DFT results

crystal  symmetry  theory  remark  result  measured
Ti3ZnO  Cmcm  the RPA on the bulk modulus (on r2SCAN's orbitals)  -  B_RPA 148 GPa  -
Sc₅SiTe₅  C2/m  r2SCAN+rVV10  -  net magnetic moment μ 0.00 μB per atom  -
CdCu₂SiSe₄  Pmn2₁  HSE06  -  calculated minimum direct band gap 1.58 eV; theoretical density 5.32 g cm⁻³; decomposition energy (negative if stable) -23 meV/atom  -
TiGeSi  Fdd2  r2SCAN  -  theoretical density 5.52 g cm⁻³; decomposition energy (negative if stable) 97 meV/atom; cohesive energy per atom 4.84 eV atom⁻¹; DOS(EF) 0.36 per eV per atom  -
Re₂La₃O₁₀  C2/m  r2SCAN  -  average volume per atom 13.3 Å^3/atom  volume 13.31 Å³/atom (diffraction)
tetragonal InTe  I4/mcm  r2SCAN+rVV10  -  theoretical density 6.28 g cm⁻³; decomposition energy (negative if stable) 67 meV/atom; cohesive energy per atom 2.95 eV atom⁻¹; DOS(EF) 0.02 per eV per atom  density 6.29 g/cm³ (298 K)
K₂TeS₄  C2/m  AFQMC on cohesion (with the RPA's size correction)  -  E_coh (AFQMC) 3.03 eV atom⁻¹; fraction of the cohesive energy due to electron correlation 54 %  -
BeLiAs  P4/nmm  r2SCAN  -  average volume per atom 14.4 Å^3/atom  volume 14.57 Å³/atom (diffraction)
(1 0 0) Ga₂BaSiSe₆ surface  P1  r2SCAN  may be polar  surface energy per unit area 0.48 J/m^2  -
(0 1 0) HgBa₂S₃ surface  Pnma  r2SCAN  -  surface energy per unit area 0.51 J/m^2  -
NiPr₃Si₃  Imm2  r2SCAN  4f moments left out; the magnetic order is undecided  net magnetic moment μ 0.10 μB per atom  -
MoLi₃O₄  Pmmn  r2SCAN  -  average volume per atom 10.2 Å^3/atom  -
BaIn2P2  P63/mmc  r2SCAN+rVV10  -  shear modulus G 35 GPa; Young's modulus 86.7 GPa  -
CsAlO2  Fd-3m  AFQMC on cohesion (with the RPA's size correction)  -  E_coh (AFQMC) 5.30 eV atom⁻¹; fraction of the cohesive energy due to electron correlation 33 %  -
Y₄CeS₇  Cm  r2SCAN  -  average volume per atom 23.6 Å^3/atom  -
V₄BaO₉  P2/c  PBEsol+DMFT at 600 K, paramagnetic  -  largest single-axis instantaneous local moment from dynamical mean-field theory 1.61 μB; DMFT long-time local moment along one axis in the paramagnetic state, maximum over sites 0.97 μB; DMFT band gap in the paramagnetic phase 0.0 eV  -